[DFT (PBEsol)] hexagonal ZrO: cell volume per atom = 13 A^3/atom [experiment: ZrO (Fm-3m): volume 12.33 Å³/atom (diffraction)]
[HSE06 hybrid DFT] trigonal InGa3P2As2 (space group P3m1), at 2 GPa: unit-cell parameter a = 3.971 Å, c-axis lattice parameter = 13.12 Å, calculated density = 4.968 g/cc, mean nearest-neighbour (NN) spacing = 2.403 Å, distance from indium to the closest atom in its first coordination shell = 2.482 Å, longest In bond length in the first coordination shell = 2.612 Å